Computed values

When Ta (Im-3m) (+1% uniaxial strain along [001]) is calculated with DFT (LDA), the volume is 17.2 Å³/atom. Measurements on unstrained Ta (Im-3m) find a volume of 18.01 Å³/atom (diffraction).
We ran DFT-HSE06 on BaCdO$_2$ (P3$_1$21, #152) and found that its lowest optical phonon at the zone centre (negative if imaginary) is 30.89 cm⁻¹.
When B$_2$PN (I-42d, #122) is calculated with PET-OMAD-S (machine-learned potential), the formation energy is -0.52 eV/atom.
When TaZr$_2$SiC$_4$ (P3m1, #156) (at 4.5 GPa) is calculated with DFT-r2SCAN, the lowest optical phonon at the zone centre (negative if imaginary) is 68.04 cm⁻¹.